DFT results

## LiIrSi<sub>2</sub>O<sub>6</sub> (R3)
MACE-MPA-0 (machine-learned potential) results
shear modulus (Hill average): 61.19 GPa
Young's modulus (Hill average): 166.1 GPa
elastic constant C11: 348.7 GPa
elastic constant C12: 128.9 GPa
elastic constant C13: 111.3 GPa
elastic constant C33: 339.5 GPa

## MgPt<sub>4</sub>Ag (F-43m)
GGA-PBEsol results
shear modulus (Hill average): 70.95 GPa
Young's modulus (Hill average): 188.8 GPa
elastic constant C11: 251.0 GPa
elastic constant C12: 153.7 GPa
elastic constant C44: 91.34 GPa
Poisson's ratio (Hill average): 0.331

## lithium iodide (LiI) (P6<sub>3</sub>/mmc)
vdW-DF-C09 results
shear modulus (Hill average): 15.43 GPa
Young's modulus (Hill average): 38.33 GPa
Poisson's ratio (Hill average): 0.242
longitudinal speed of sound in a polycrystal: 3.242 km/s
transverse speed of sound in a polycrystal: 1.892 km/s
lab value: LiI (Fm-3m): longitudinal speed of sound 2.85 km/s (298 K), transverse speed of sound 1.608 km/s (isotropic speed); LiI (NaCl structure, Fm-3m): Young's modulus 27.45 GPa (polycrystal, 298 K, Voigt-Reuss-Hill average of single-crystal constants, from single-crystal elastic constants); LiI (rock salt, Fm-3m): shear modulus 10.89 GPa (single crystal, 295 K, Hill average of single-crystal constants, ultrasonic pulse), Poisson's ratio 0.261 (single crystal, 295 K, Hill average of single-crystal constants, ultrasonic pulse)

## RbNa<sub>2</sub>Bi (Pmmn)
r²SCAN results
shear modulus (Hill average): 7.00 GPa
Young's modulus (Hill average): 17.55 GPa
energy relative to the Fm-3m structure: 0.92 meV/atom
Poisson's ratio (Hill average): 0.254
longitudinal speed of sound in a polycrystal: 2.402 km/s